We ran HSE06 hybrid DFT on rhombohedral ordered Ga₀.₅Al₀.₅O (#166) (-1.2% uniaxial strain along [1-100]) (remark: doubtful) and found that its calculated energy gap is 0.87 eV.
We ran SG4 on Ru2GaAl (P4/mmm) and found that its calculated energy gap is 0.00 eV.
When tetragonal SrNiGaGe₂ (#107) (on the lattice of SrNiSnGe2) is calculated with BLYP, the calculated energy gap is 0.00 eV.
We ran DFT (PBEsol) on monoclinic Ta₂Nb₂Pt (#8) (+3.6% uniaxial strain along [010], other dimensions held) and found that its calculated energy gap is 0.00 eV.
We ran HSE06 hybrid DFT on tetragonal Al₂TeSe₄ (#87) and found that its calculated energy gap is 2.23 eV.
When tetragonal ordered GaP₀.₆As₀.₄ (#119) is calculated with r2SCAN meta-GGA, the calculated energy gap is 1.64 eV. Experiment gives GaP0.6As0.4 (alloy, F-43m) a band gap of 2.1 eV (300 K).
When SnGeSi (P-3m1) (+4.5% biaxial strain in the (0001) plane) is calculated with DFT-LDA, the calculated energy gap is 0.00 eV.
We ran GW (G0W0@HSE06) on tetragonal NaLiMgTe₂ (#119) and found that its calculated energy gap is 3.21 eV.
When trigonal Ba₃OS₂ (#164) (+0.8% uniaxial strain along [1-100]) is calculated with HSE06 hybrid DFT, the calculated energy gap is 3.06 eV.
We ran TPSS on rhombohedral Pb₃ZnSTe₃ (#160) and found that its calculated energy gap is 0.17 eV.
We ran HSE06 hybrid DFT on cubic ScNiAs (#216) and found that its calculated energy gap is 0.73 eV.
We ran HSE06 hybrid DFT on TiVZn4 (P4/mmm) and found that its calculated energy gap is 0.00 eV.
When HfZrN2O (I4mm) (+1% uniaxial strain along [110]) is calculated with DD-r²SCANH, the calculated energy gap is 3.28 eV.
We ran HSE06 hybrid DFT on rhombohedral Y₂Sc₃In₂N₇ (#160) and found that its calculated energy gap is 1.67 eV.
When monoclinic ordered In₀.₆₂₅Al₀.₃₇₅P (#8) is calculated with HSE06 hybrid DFT, the calculated energy gap is 2.18 eV.
When orthorhombic AlBAsSb (#25) (+4.5% uniaxial strain along [001]) is calculated with HSE12, the calculated energy gap is 0.00 eV.
We ran LC-ωPBE+SOC on rhombohedral Na₂CaPbBr₆ (#146) and found that its calculated energy gap is 8.74 eV.
We ran ωB97X on orthorhombic CsAu (#63) and found that its calculated energy gap is 3.61 eV. Measurements on CsAu (CsCl type, Pm-3m) find an optical gap of 2.6 eV (298 K).
We ran HSE06 hybrid DFT on Ag2Au (I4/mmm) and found that its calculated energy gap is 0.00 eV.
We ran WC on monoclinic ordered Sc₀.₂₅In₀.₂₅Ga₀.₅N (#12) (on the lattice of ScInAl2N4) and found that its calculated energy gap is 1.66 eV.
When tetragonal LaTaO₄ (#88) is calculated with DFT (PBEsol), the calculated energy gap is 4.61 eV.
When ZrTiO4 (C2) (+3% biaxial strain in the (001) plane) is calculated with evGW0@PBEsol, the calculated energy gap is 5.21 eV. Experiment gives unstrained ZrTiO4 (alloy, Pbcn) a band gap of 3.65 eV (diffuse reflectance at room temperature).
When rhombohedral BaSrBiBr (#166) is calculated with r²SCAN+D4, the calculated energy gap is 2.14 eV.
We ran HSE06 hybrid DFT on tetragonal ordered Sc₀.₄In₀.₂Ga₀.₄N (#107) (on the lattice of Sc2InAl2N5) and found that its calculated energy gap is 1.81 eV.